{"compound": "L21 SnCo2Sc", "expt.": "volume 14.81 Å³/atom (diffraction)", "method": "vdW-DF-C09", "volume [Å³/atom]": 14.4}